Relaxed structures from a DFT study of Si on Ti's site in BaTiO3 (P4mm)

They can include metastable forms and reference structures, such as a clean host or a free molecule. Learned potentials proposed many of the starting structures, and made any amorphous part.

A periodic cell (Ba12O36SiTi11), relaxed in r2SCAN with forces of up to 0.17 eV/Å left:
60
Lattice="-3.972 -7.944 -4.1134 3.972 -7.944 4.1134 -7.944 3.972 4.1134" pbc="T T T"
Ti -5.992 -5.963 -2.151
O -3.75 -5.957 -2.052
O -1.989 -11.879 -2.016
O -3.974 -9.91 -2.011
O -5.936 -7.938 -2.001
O -7.886 -5.968 -2.012
Ba -3.946 -7.906 -0.059
Ba -3.943 -4.015 -0.057
Ba -7.956 -3.962 -0.023
O -1.962 -13.901 0.117
O -5.963 -9.918 0.129
O -1.982 -9.905 0.102
O -5.934 -5.951 0.105
O -9.931 -5.947 0.105
O -5.974 -1.996 0.123
O -1.989 -2.01 0.12
O -1.987 -5.956 0.249
Si -9.938 -1.992 1.775
Ti -9.935 -5.949 1.942
Ti -6.003 -9.928 1.982
Ti -2.031 -9.929 1.955
Ti -5.971 -5.966 1.955
Ti -2.02 -5.97 2.028
O -9.931 -3.826 2.04
Ti -5.95 -1.999 1.956
Ti -1.966 -2.001 1.967
O -9.93 -0.141 2.045
O -5.952 -11.925 2.104
O -1.952 -11.924 2.103
O -7.942 -9.924 2.089
O -3.943 -9.936 2.094
O 0.029 -9.948 2.114
O 1.986 -7.963 2.104
O -5.961 -7.928 2.101
O -7.953 -5.939 2.088
O -3.984 -5.946 2.147
O -5.988 -3.958 2.12
O -8.162 -1.989 2.054
O -4.017 -1.981 2.107
O -5.978 -0.013 2.123
O -1.97 -7.958 2.15
O 0.03 -5.954 2.155
O -1.985 -3.945 2.16
Ba -7.952 -7.955 4.093
Ba -4 -7.965 4.102
Ba -0.002 -7.956 4.102
Ba -4 -3.961 4.102
Ba -0.01 -3.961 4.101
Ba -7.998 -3.934 4.055
Ba -7.993 -0.045 4.058
Ba -3.983 -0.004 4.09
O -5.96 -9.927 4.187
O -5.972 -5.965 4.227
O -5.996 -1.985 4.227
O -1.985 -5.965 4.253
Ti -6.016 -5.982 6.057
Ti -2.054 -5.962 6.09
Ti -6.009 -1.996 6.077
O -3.961 -5.974 6.22
Ba -3.974 -3.957 8.21
